Computed values

WC gives S on the As site (next to 1 Al and 3 Ga) in monoclinic Ga2Al2AsSb3 (Pm, #6) (1 out of 4) a theoretical ε(lowest unoccupied) − ε(highest occupied) of 0.000 eV.
TPSS predicts that Y on the Sc site in cubic Sc2IrAl (Fm-3m, #225) (1 out of 16) (remark: doubtful: it includes the strain energy of another functional's geometry) has a substitution energy of 0.6 eV.
DFT (PBEsol) predicts that a (110) slab of cubic BaB6 (Pm-3m, #221) (film thickness 12.0 Å) has a surface energy of 2.8 J/m^2.
DFT (PBEsol) predicts that a (010) slab of monoclinic Pb5SSe3Te (Cm, #8) (film thickness 4.3 Å) has a conduction band minimum below the vacuum level of 3.3 eV.
DFT-LDA predicts that a (10-10) slab of hexagonal HfZrSn (P-62m, #189) (film thickness 20.0 Å) has a work function Φ of 4.1 eV.
BEEF-vdW gives tetragonal Ca2ZnGa4Al3 (P-4m2, #115) a mean density of states in a window of roughly ±0.4 eV centred on E_F of 0.240 states/eV per atom.
r2SCAN meta-GGA predicts that a sheet of InSbGeTe4 (R3m) (2 layers) (remark: doubtful: the gap is so narrow that the bands may be crossed or inverted) has a theoretical lowest direct bandgap of 0.441 eV.
DFT (PBEsol) predicts that a neutral interstitial O atom in orthorhombic RaHfS3 (Amm2, #38) (30-atom cell, chemical potentials of the pure elements) has a defect formation enthalpy ΔH_f of -1.3 eV.
MS-B86bl predicts that Pb on the Cu site (site 2 of 2) in tetragonal Cu3SbSe4 (I-42m, #121) (16.7% Pb substitution) has a mean density of states in a window of roughly ±0.4 eV centred on E_F of 0.525 states/eV per atom.
HSE06 hybrid DFT gives Ga substituting for Cd in Cd2ZnSe3 (Imm2) (1 in 10) a theoretical widest gap in the density of states around E_F of 1.474 eV and a theoretical ε(lowest unoccupied) − ε(highest occupied) of 0.000 eV. In experiments on undoped Cd2ZnSe3 (alloy, P63mc), the band gap is 1.99 eV (295 K, photoluminescence).
r2SCAN meta-GGA gives Al substituting for Ni in NiTeO (P4/nmm) (1 in 8) (remark: doubtful: it relaxed to a cell whose proportions differ from the given one's by over 8%) a substitution energy of -7.1 eV.
r2SCAN meta-GGA gives a neutral P vacancy (next to 4 Ga) in orthorhombic Ga3AlP2Sb2 (Amm2, #38) (32-atom supercell) an average outward relaxation of the first-neighbor shell around the defect of -0.221 angstrom and a largest displacement of a host atom of 0.378 angstrom.